{"formula": "Sc6BiSbPS3", "sg": "C2, no. 5", "xc": "PET-OMAD-S (machine-learned potential)", "V/N [Å3/atom]": 20}
{"formula": "FePt2In", "sg": "P4/mmm", "xc": "HSE", "remark": "not the ground state", "V/N [Å3/atom]": 16}
{"formula": "zinc blende cadmium telluride", "sg": "F-43m, no. 216", "xc": "GGA-PBEsol", "V/N [Å3/atom]": 34, "experimental value": "volume = 34.01 Å³/atom (diffraction)"}
{"formula": "Sc4N2SbTe", "sg": "P-6m2, no. 187", "xc": "SevenNet-0 (machine-learned potential)", "V/N [Å3/atom]": 17}
{"formula": "L12 HfPt3", "sg": "Pm-3m", "xc": "HSE", "V/N [Å3/atom]": 16, "experimental value": "HfPt3 (P63/mmc): volume = 15.83 Å³/atom (diffraction)"}
{"formula": "MnPdNi4", "sg": "F-43m, no. 216", "xc": "mBEEF", "remark": "doubtful", "V/N [Å3/atom]": 12}
{"formula": "BeHg3S2Se2", "sg": "Fmm2", "xc": "B3PW91", "V/N [Å3/atom]": 24}
{"formula": "CaGa2B2O7", "sg": "R32, no. 155", "case": "2 GPa", "xc": "GGA-PBEsol", "V/N [Å3/atom]": 13}
{"formula": "Co2Sn2Si", "sg": "P-3m1, no. 164", "xc": "GGA-PBEsol", "V/N [Å3/atom]": 17}
{"formula": "WMoS2Se2", "sg": "P-6m2, no. 187", "xc": "rVV10", "V/N [Å3/atom]": 20}
{"formula": "Co2ZnPb", "sg": "Immm, no. 71", "xc": "MACE-MPA-0 (machine-learned potential)", "V/N [Å3/atom]": 14}
{"formula": "LaAg3Si2", "sg": "Cmmm", "xc": "PET-MAD-S 1.6 (machine-learned potential)", "V/N [Å3/atom]": 19}
{"formula": "LaPdGe2Sn", "sg": "I4mm, no. 107", "xc": "GGA-PBEsol", "V/N [Å3/atom]": 22}
{"formula": "MnP-type PtGe", "sg": "Pnma", "case": "+3% biaxial strain in the (001) plane", "xc": "r²SCAN", "V/N [Å3/atom]": 17, "experimental value": "unstrained PtGe (Pnma): volume = 16.08 Å³/atom (diffraction)"}
{"formula": "BaSnWO6", "sg": "P312", "xc": "MS-PBEl", "V/N [Å3/atom]": 16}
{"formula": "ordered InP0.75Sb0.25", "sg": "R3m, no. 160", "xc": "PET-OMat-S (machine-learned potential)", "V/N [Å3/atom]": 29}
{"formula": "Ba2SrCaS4", "sg": "P2/m, no. 10", "xc": "PET-OMAD-S (machine-learned potential)", "V/N [Å3/atom]": 28}
{"formula": "LaY4Ag", "sg": "P4/mmm", "xc": "optB86b-vdW", "V/N [Å3/atom]": 30}
{"formula": "CaSnS2", "sg": "P4/mmm", "xc": "SCAN", "V/N [Å3/atom]": 24}
{"formula": "CaCdGa3", "sg": "F222", "xc": "HSE", "V/N [Å3/atom]": 21}
{"formula": "CaLa2Zn", "sg": "P4/mmm", "xc": "WC", "V/N [Å3/atom]": 32}
{"formula": "Mg2Cu3Zn3", "sg": "Amm2, no. 38", "xc": "PET-MAD-S 1.6 (machine-learned potential)", "V/N [Å3/atom]": 14}
{"formula": "Ba2MgCrO6", "sg": "Fm-3m, no. 225", "xc": "PET-MAD-S 1.6 (machine-learned potential)", "V/N [Å3/atom]": 12}
{"formula": "Mg4SnTe5", "sg": "I4/mmm, no. 139", "xc": "r²SCAN", "V/N [Å3/atom]": 28}